First-principles data

With r2SCAN, we obtain for hexagonal rhenium diboride [P6_3/mmc, #194] (+1% uniaxial deformation along [0001]) a phonon-limited resistivity at 300 K of 6.4 μΩ cm.
Calculations on In2Ni3S2 [R-3m, #166] with PBEsol yield a phonon-limited resistivity at 300 K of 32.3 μΩ cm.
With PBEsol, we obtain for L12 Rh3Nb (with the lattice vectors of HfRh3) a phonon-limited resistivity at 300 K of 9.8 μΩ cm.
Calculations on LiCa [Pm-3m, #221] with r2SCAN yield a phonon-limited resistivity at 300 K of 5.6 μΩ cm.
With PBEsol, we obtain for Pd3Cu3Sn2 [P-6m2] (on the lattice of Ni3Cu3Sn2) a phonon-limited resistivity at 300 K of 7.4 μΩ cm.
Calculations on A15 IrNb3 with r2SCAN yield a phonon-limited resistivity at 300 K of 29.9 μΩ cm.
Calculations on MoAl2 [P4/mmm] with r2SCAN yield a phonon-limited resistivity at 300 K of 18.4 μΩ cm. As measured, MoAl2 (phase not stated) has a resistivity of 241 μΩ cm (293 K).
With r2SCAN, we obtain for face-centered cubic titanium a phonon-limited resistivity at 300 K of 39.8 μΩ cm. In the lab, Ti (hexagonal) shows a resistivity of 42 μΩ cm (ideal (bulk) value).
With r2SCAN, we obtain for fcc vanadium dihydride (biaxial ε_∥ = -1%, (001) plane) a phonon-limited resistivity at 300 K of 13.9 μΩ cm.
Calculations on cubic ReO3 [Pm-3m] (-1% biaxial strain in the (111) plane) with PBEsol (remark: doubtful) yield a phonon-limited resistivity at 300 K of 4.8 μΩ cm. In the lab, unstrained ReO3 (Pm-3m) shows a resistivity of 10 μΩ cm (300 K).
Calculations on NbWC2 [P-6m2, #187] with r2SCAN yield a phonon-limited resistivity at 300 K of 31.3 μΩ cm.
Calculations on aluminum (+0.5% uniaxial deformation along [110]) with PBEsol yield a phonon-limited resistivity at 300 K of 2.4 μΩ cm. Experimentally, unstrained Al (fcc, Fm-3m) has a resistivity of 2.7 μΩ cm (298 K).
Calculations on HfZrC2 [P-6m2, #187] with PBEsol yield a phonon-limited resistivity at 300 K of 12.7 μΩ cm.
Calculations on TiWN [Pmn2_1, #31] with PBEsol yield a phonon-limited resistivity at 300 K of 21.6 μΩ cm.
Calculations on AlNbTiC [P-6m2, #187] with PBEsol yield a phonon-limited resistivity at 300 K of 22.4 μΩ cm. Experimentally, AlNbTiC (P63/mmc) has a resistivity of 78 μΩ cm (300 K).
Calculations on AlRuNi [P3m1, #156] (with the lattice vectors of NiCuAl) with PBEsol (remark: doubtful: the k-mesh, or the interpolation on it, may be too coarse) yield a phonon-limited resistivity at 300 K of 31.3 μΩ cm.
With r2SCAN, we obtain for rock-salt zirconium nitride [Fm-3m, #225] (biaxial ε_∥ = +1.2%, (001) plane) a phonon-limited resistivity at 300 K of 16.2 μΩ cm. As measured, unstrained ZrN (rock-salt, Fm-3m) has a resistivity of 13.6 μΩ cm (bulk, approximate).
With r2SCAN, we obtain for rock-salt yttrium arsenide [Fm-3m, #225] ((001) in-plane biaxial strain of -4.5%, no out-of-plane cell relaxation) a phonon-limited resistivity at 300 K of 20.3 μΩ cm.
With PBEsol, we obtain for β-tin ((001) in-plane biaxial strain of +2%, no out-of-plane cell relaxation) a phonon-limited resistivity at 300 K of 11.5 μΩ cm. Experimentally, unstrained Sn (I41/amd) has a resistivity of 11.5 μΩ cm (polycrystal, 273 K, handbook value).
With PBEsol, we obtain for HfTi2C2N [I4mm, #107] a phonon-limited resistivity at 300 K of 19.4 μΩ cm.
With PBEsol, we obtain for MAX-phase Ti2CGe (external pressure of 3 GPa) a phonon-limited resistivity at 300 K of 14.8 μΩ cm. Measurements on Ti2CGe (211 MAX phase, P63/mmc) at ambient pressure find a resistivity of 30 μΩ cm (300 K).
Calculations on phi-In2Ag [I4/mcm, #140] (biaxial ε_∥ = +1%, (001) plane) with PBEsol yield a phonon-limited resistivity at 300 K of 10.6 μΩ cm.
With PBEsol, we obtain for B19 IrW (biaxial ε_∥ = +1.5%, (001) plane) a phonon-limited resistivity at 300 K of 11.5 μΩ cm.
With PBEsol, we obtain for rock-salt scandium monoselenide [Fm-3m, #225] (remark: doubtful) a phonon-limited resistivity at 300 K of 49.8 μΩ cm.
Calculations on AgTi2 [I4/mmm, #139] with PBEsol yield a phonon-limited resistivity at 300 K of 24.3 μΩ cm.
Calculations on AlB2-type YB2 [P6/mmm] (+0.75% biaxial strain in the (10-10) plane) with r2SCAN yield a phonon-limited resistivity at 300 K of 15.2 μΩ cm. When unstrained YB2 (P6/mmm) is measured, the resistivity is 39 μΩ cm (300 K).
With PBEsol, we obtain for iridium (external pressure of 10 GPa) a phonon-limited resistivity at 300 K of 3.8 μΩ cm. When Ir (fcc, Fm-3m) at ambient pressure is measured, the resistivity is 4.7 μΩ cm.
With PBEsol, we obtain for α-magnesium (external pressure of 6 GPa) a phonon-limited resistivity at 300 K of 3.0 μΩ cm. Experimentally, Mg (P63/mmc) at ambient pressure has a resistivity of 4.39 μΩ cm (polycrystal, 293 K, handbook value).
Calculations on fcc potassium with PBEsol yield a phonon-limited resistivity at 300 K of 5.2 μΩ cm. As measured, K (Im-3m) has a resistivity of 6.1 μΩ cm (273 K, bulk metal).
Calculations on AlNiRuTi [P4mm, #99] with PBEsol yield a phonon-limited resistivity at 300 K of 20.2 μΩ cm.
Calculations on NbTiC2 [P4/mmm, #123] with PBEsol yield a phonon-limited resistivity at 300 K of 16.0 μΩ cm.
With r2SCAN, we obtain for rock-salt scandium monosulfide [Fm-3m, #225] (+0.75% uniaxial deformation along [110]) a phonon-limited resistivity at 300 K of 35.2 μΩ cm. Experimentally, unstrained ScS (Fm-3m) has a resistivity of 20 μΩ cm (300 K).